Calculated properties

Compound  Space group  experiment  Method  Remark  ΔEf [eV atom⁻¹]
monoclinic In1 Pt2 Y1  #11  -  r2SCAN+SOC  doubtful: it includes the strain energy of another functional's geometry  -1.0
orthorhombic Ag6 Cu1 Pt7  #38  -  GGA-PBEsol  -  0.0
monoclinic ordered CaRhFeAs₁.₅P₀.₅  #5  -  GGA-PBEsol  -  -0.7
Pt3Ag2  R-3m  -  r2SCAN+SOC  doubtful: it includes the strain energy of another functional's geometry  0.0
tetragonal ordered Mg₀.₂₅Zn₀.₇₅Pd  #123  -  HSE  -  -0.8
orthorhombic Rb1 Sb1  #19  formation enthalpy -100 kJ/mol (298.15 K, National Bureau of Standards selected value)  r2SCAN-L  doubtful: it includes the strain energy of another functional's geometry  -0.6
AuInSb  P3m1  -  PET-OMAD-S (machine-learned potential)  -  0.0
monoclinic As1 Cu1 Fr1  #12  -  r2SCAN+SOC  doubtful: it includes the strain energy of another functional's geometry  -0.3
orthorhombic Co1 Ni2  #71  -  r²SCAN  doubtful: it includes the strain energy of another functional's geometry  0.0
LaAu4  I4/mmm  -  vdW-DF  -  -0.6
tetragonal Cs1 H4 Pd1 Rb1  #119  -  HSE  -  -0.3
monoclinic Cu2 Ni6 Pb11 Sn1  #6  -  SevenNet-0 (machine-learned potential)  -  0.1
orthorhombic Cu1 Nb2 Si2  #71  -  WC  doubtful: it includes the strain energy of another functional's geometry  -0.5
monoclinic Mo4 Ta1 Ti2 W2  #12  -  WC  doubtful: it includes the strain energy of another functional's geometry  -0.1
monoclinic ordered LuTe₀.₅Se₀.₂₅S₀.₂₅  #10  -  AM05  doubtful: it includes the strain energy of another functional's geometry  -1.5
PuRuB4  Cmmm  -  PET-OMat-S (machine-learned potential)  not the ground state  -0.6